DFT (PBE) gives the (100) In₂GaSb₃ surface in I-4m2, No. 119 (9.2 Å thin film) an ionisation energy of 4.53 eV.
DFT (PBEsol) gives the (001) Na₄SnS₄ surface in P-42₁c, No. 114 (3.5 Å thin film) an ionisation energy of 5.65 eV.
DFT (PBE) gives the (010) HfZrO₄ surface in Pmmn, No. 59 (5.4 Å thin film) an ionisation energy of 4.62 eV.
DFT-LDA gives an arsenic atom occupying a sulfur lattice site in a sheet of Al₄Te₂SeS (1/4 substitution) (remark: doubtful) an ionisation energy of 5.32 eV.
DFT (PBEsol) predicts that the (11-20) wurtzite InN surface in P6₃mc, No. 186 (7.1 Å thin film) has an ionisation energy of 5.39 eV.
DFT (PBEsol) predicts that the (110) surface of zinc-blende GaN in F-43m (11.1 Å film) has an ionisation energy of 5.82 eV. Experiment gives GaN (P63mc) an ionisation energy of 7.5 eV (p-type; sum of electron affinity and band gap).
PBE+D3(BJ) predicts that an ultrathin sheet of Sb₂Se₃ in Pnma, No. 62 (N = 2 layers) has an ionisation energy of 4.95 eV. In the lab, Sb2Se3 (orthorhombic, Pbnm setting, Pnma) shows an ionisation energy of 5.13 eV ((100) face, XPS valence band edge and secondary electron cut-off).
PBE+D3(BJ) predicts that a sheet of InSbSeTe2 in R3m (2 layers) (remark: doubtful) has an ionisation energy of 5.28 eV.
DFT (PBE) gives the (100) MgSb₂O₆ surface in P4₂/mnm, No. 136 (9.5 Å thin film) an ionisation energy of 8.13 eV.
rVV10 predicts that an ultrathin sheet of 1T-HfS₂ in P-3m1, No. 164 (N = 3 layers) has an ionisation energy of 6.52 eV.
DFT (PBE) predicts that the (100) MgSiO₃ surface in C2/m, No. 12 (20.8 Å thin film) has an ionisation energy of 6.55 eV.
r2SCAN meta-GGA gives a thin film exposing the (10-10) face of InSb (thickness ≈ 12 Å) an ionisation energy of 4.75 eV.
DFT (PBEsol) gives the (11-20) surface of Sn2GeSeTe2 in P3m1 (4.3 Å film) an ionisation energy of 4.64 eV.
DFT (PBE) predicts that the (010) surface of Al4As3F3 in Cm (5.9 Å film) has an ionisation energy of 5.52 eV.
DFT (PBE) predicts that the (010) surface of Si2N2O in Cmc21 (5.5 Å film) has an ionisation energy of 6.07 eV.
r2SCAN meta-GGA predicts that the (001) surface of AlN in Fm-3m (18.2 Å film) has an ionisation energy of 4.86 eV. When AlN (P63mc) is measured, the ionisation energy is 9.5 eV (air-exposed epitaxial film, unchanged after sputter and anneal, synchrotron ARUPS).